r²SCAN predicts that RbLuHfO4 [P2/m, #10] has a volume per atom of 18 Å³/atom.

r²SCAN+rVV10 gives NaAl5Ge [P4/nmm, #129] a density of 3.05 g/cm³, an energy relative to the most stable decomposition products of 43 meV/atom, an atomization energy per atom of 3.48 eV atom⁻¹ and a total DOS at the Fermi energy of 0.29 per eV per atom.

r²SCAN predicts that RbLi2AcF6 [P4/mmm, #123] has a high-frequency dielectric constant of 2.40, a lowest optical phonon frequency ω_opt(Γ) of 67 cm⁻¹, a maximum zone-center phonon frequency with LO-TO splitting of 533 cm⁻¹ and an average polar-mode frequency ⟨ω⟩ of 120 cm⁻¹.

r²SCAN with spin-orbit coupling predicts that testibiopalladite (PdSbTe) has a r2SCAN average energy separation of spin-split bands at the Fermi level of 33 meV.

r²SCAN predicts that Sc2Ni4Pd2B [P4/mmm, #123] has a spectral width of the hyperbolic region of 0.00 eV, a chroma C* of 9, a perceptual lightness L* of 82, a redness (a*) of -3, a CIE b* of 8 and a lowest plasma energy Ep over electric-field directions of 1.84 eV.

r²SCAN predicts that Tc2O7 [Pbca, #61] has a volume per atom of 16 Å³/atom. Measurements on Tc2O7 (Pbca) find a volume of 15.97 Å³/atom (diffraction).

r²SCAN gives SrCo2PtO6 [Cmmm] a largest local moment of 0.46 Bohr magnetons, a μ0M of 0.18 T, an unsigned degree of spin polarisation at EF of 89 % and an energy of the lowest non-ferromagnetic order relative to the ferromagnetic state of 24.2 meV per magnetic atom.

r²SCAN gives GaPH2Br2 [Imm2, #44] a total magnetic moment per atom of 0.0 μB/atom.